GdVO2(SeO3)2 (P21/m): theory against experiment

Volume: calculated: r2SCAN meta-GGA 13.29 Å³/atom | experiment: 13.28 Å³/atom (293 K, diffraction)